Simulation summary

| Formula | Space group | Functional | Result | measured |
|---|---|---|---|---|
| 2H-tungsten diselenide | - | PBE+D3(BJ) | hole effective mass mh* harmonically averaged over directions 0.832 m_0; largest normal-mode wavenumber at the simulation cell's Brillouin-zone center 305.5 cm-1 | WSe2 (1H monolayer, P63/mmc): hole mass = 0.42 m_e (monolayer, doped, scanning SET compressibility) |
| cubic cesium germanium bromide | Pm-3m, cubic | r2SCAN | V/N 34 Å³/atom | - |